Simulation summary

We ran sX-LDA on ZrSn2S6 (R-3) and found that its computed band gap is 1.02 eV.
When LiBC4P4 (P-43m) is calculated with hybrid DFT (HSE06), the V/N is 28.4 Å³/atom.
When monoclinic Cu$_2$CdSnSeTe$_3$ (Cm) (uniaxial strain ∥ [010]: +3%, transverse dimensions constant) is calculated with MACE-MPA-0 (machine-learned potential), the softest optical mode frequency at q = 0 (negative if unstable) is 46.88 1/cm.
We ran HSE12s on hexagonal close-packed Al and found that its V/N is 16.4 Å³/atom. When Al (Fm-3m) is measured, the volume is 16.60 Å³/atom (diffraction).
When 1T-SnSe$_2$ (P$\bar{3}$m1) (sheared by +1.12% between the [11$\bar{2}$0] and [0001] axes) is calculated with rVV10 (remark: doubtful: it relaxed to a cell whose proportions differ from the given one's by over 8%), the softest optical mode frequency at q = 0 (negative if unstable) is 116.6 1/cm.
When orthorhombic ZrW$_3$B$_4$ (Pmm2) is calculated with DFT (r2SCAN), the mass density is 12.92 g/cm^3, the ⟨d$_{NN}$⟩ is 2.102 Å, the lattice parameter a is 3.120 Å, the b lattice parameter is 3.226 Å, the cell parameter along the c axis is 8.759 Å and the mean bond length between the Zr site and its 7 nearest neighbours is 2.485 Å.
When orthorhombic CdSnPSb (I2$_1$2$_1$2$_1$) is calculated with DFT (PBEsol) (remark: without LO-TO splitting), the highest Γ-point phonon frequency is 299 1/cm.
We ran PET-OMat-S (machine-learned potential) on orthorhombic KIO$_3$ (Pmn2$_1$) and found that its softest optical mode frequency at q = 0 (negative if unstable) is -63.15 1/cm.
We ran SOGGA on trigonal ordered Ge$_{0.6875}$Si$_{0.3125}$ (P3m1) (remark: doubtful: it includes the strain energy of another functional's geometry) and found that its formation energy from the elements is 0.02 eV per atom.
When Ir4P4Te3S (R3) (+3% biaxial strain in the (0001) plane) is calculated with MACE-MPA-0 (machine-learned potential) (remark: without LO-TO splitting), the highest Γ-point phonon frequency is 350 1/cm.
When cubic AlNbO$_4$ (F$\bar{4}$3m) (at the lattice parameters of AlVO$_4$) is calculated with evGW0@PBEsol, the computed band gap is 7.72 eV.
We ran hybrid DFT (HSE06) on infinite-layer CaFeO$_2$ (P4/mmm) (at the lattice parameters of CaCuO$_2$) (remark: without LO-TO splitting) and found that its highest Γ-point phonon frequency is 670 1/cm.
When tetragonal ordered Mg$_{0.5}$Hg$_{0.5}$S (P$\bar{4}$m2) (4 GPa) is calculated with DFT (r2SCAN), the V/N is 22.8 Å³/atom.
We ran DFT (r2SCAN) on Sr2Ca2Bi2S (I4/mmm) (-3% uniaxial strain along [001]) and found that its computed direct gap E$_g$,dir is 1.126 eV.
When ScLi2RbSb2 (P-3m1) is calculated with SG4, the V/N is 26.3 Å³/atom.
When triclinic AuSeCl (P$\bar{1}$) (at the lattice parameters of AuSCl) is calculated with rVV10, the softest optical mode frequency at q = 0 (negative if unstable) is 45.11 1/cm.
We ran PET-OMAD-S (machine-learned potential) on baddeleyite-type HfO$_2$ (4 GPa) and found that its compression modulus is 182 GPa. When HfO2 (P21/c) is measured, the bulk modulus is 195 GPa (X-ray diffraction under pressure).
We ran BEEF-vdW on orthorhombic TaGa (Cmcm) and found that its V/N is 16.6 Å³/atom.
When trigonal B$_3$AlP$_2$Sb$_2$ (P3m1) is calculated with DFT (PBEsol) (remark: without LO-TO splitting), the highest Γ-point phonon frequency is 690 1/cm.
We ran SG4 on monoclinic ordered CdSiP$_{0.5}$Sb$_{1.5}$ (C2) and found that its Debye temperature from elastic wave velocities is 243.9 K.
We ran hybrid DFT (HSE06) on tetragonal Y$_3$Ni$_2$Cu (P4/mmm) and found that its computed band gap is 0.00 eV.
We ran MACE-MPA-0 (machine-learned potential) on HfTaIn4 (P4/mmm) (-2% biaxial strain in the (001) plane) and found that its strain energy is 9.382 meV/atom and its direction-averaged in-plane stress σ$_{ip}$ (positive for tension) is -3.527 GPa.
We ran mBJ on rhombohedral BAlN$_2$ (R3m) and found that its directional harmonic mean hole mass ⟨1/m$_h$*⟩⁻¹ is 0.881 mₑ.
We ran r²SCAN+SOC on trigonal Si$_3$Ge$_2$Sn (P3m1) and found that its formation energy from the elements is 0.09 eV per atom.
When La4Ni3PtBi4 (P-43m) is calculated with HISS+SOC, the V/N is 25.5 Å³/atom.
We ran hybrid DFT (HSE06) on orthorhombic Zr$_2$Ni$_2$Si (Immm) and found that its computed band gap is 0.00 eV.
When Cs2NaWF6 (Fm-3m) is calculated with r²SCAN+D3(BJ)+SOC, the V/N is 16.9 Å³/atom.
We ran PET-MAD-S 1.6 (machine-learned potential) on orthorhombic LaAg$_3$In$_2$ (Cmmm) and found that its V/N is 22.3 Å³/atom.
When trigonal ordered Zr$_{0.5}$Ti$_{0.5}$As (P$\bar{3}$m1) is calculated with DFT (LDA), the V/N is 18.0 Å³/atom.
When ZrIrSb (F-43m) is calculated with hybrid DFT (HSE06), the softest optical mode frequency at q = 0 (negative if unstable) is 176.1 1/cm.
We ran hybrid DFT (HSE06) on monoclinic Pb$_3$Sn$_3$SeS$_5$ (Cm) (under biaxial strain of +1.5% in the (100) plane) and found that its lattice parameter a is 6.990 Å, its b lattice parameter is 12.42 Å, its cell parameter along the c axis is 8.105 Å, its mass density is 6.008 g/cm^3, its ⟨d$_{NN}$⟩ is 2.744 Å and its distance from lead to the closest atom in its first coordination shell is 2.763 Å.
We ran RPA@r²SCAN on trigonal Rh$_2$In$_2$Sn (P$\bar{3}$m1) and found that its formation energy from the elements is -0.47 eV per atom.